Task: estimate the RPBE result for Fe2CoPt2MnNi2 in C2/m (remark: doubtful: it includes the strain energy of another functional's geometry).
Answer: enthalpy of mixing ΔH_mix from the C2/m end members Fe2CoPt2Ni3 and Fe2CoPt2Mn3 -52.46 meV per atom

Q: What does HSE06@PBE give for ordered Sn0.25Si0.75O2 in Cmmm?
A: The calculated largest spacing between adjacent energy levels near the Fermi level is 5.044 eV and the calculated HOMO-LUMO energy gap ΔE_HL is 5.044 eV.

Task: estimate the hybrid DFT (HSE06) result for S substituting for Br in Cs3Rb3Cl3IBr2 in Cmm2 (1 in 6).
Answer: calculated largest spacing between adjacent energy levels near the Fermi level 3.114 eV, calculated HOMO-LUMO energy gap ΔE_HL 1.541 eV, cell spin magnetic moment 1 μ_B and maximum site-projected spin moment 0.811 μ_B

Q: What does PET-OMAD-S (machine-learned potential) give for SnSi2Ge3 in P3m1?
A: The V/N is 23.5 Å³ per atom.

Q: What does DFT-PBE give for manganese replacing lithium in Li2PNO6 in R32 (1 in every 8 substituted)?
A: The a is 4.936 Å, the c-axis lattice parameter is 15.66 Å, the average distance from the dopant site to its 6 nearest neighbors is 2.201 Å and the relative change in volume per atom is 0.004 %.

Q: What does MACE-MPA-0 (machine-learned potential) give for Li4TaBiV2O12 in R3?
A: The elastic tensor component C44 is 41.90 GPa, the ω_max(Γ) of the simulation cell is 829.1 cm^-1, the Poisson's ratio (Hill) is 0.281, the longitudinal wave velocity of the polycrystalline aggregate is 5.356 km/s, the transverse sound velocity v_t of the polycrystalline aggregate is 2.955 km/s and the Debye temperature Θ_D from the average sound velocity is 446.4 K.

Measurements on the (0001) surface of Ru (P63/mmc) find a work function of 5.51 eV ((0001) face).
Task: estimate the DFT (r2SCAN) result for the (0001) surface of hcp Ru in P63/mmc (10.7 Å film).
Answer: work function Φ 4.94 eV

Task: estimate the GLLB-SC result for the (11-20) surface of HfSiC2 in P3m1 (10.0 Å film).
Answer: calculated smallest direct gap 2.714 eV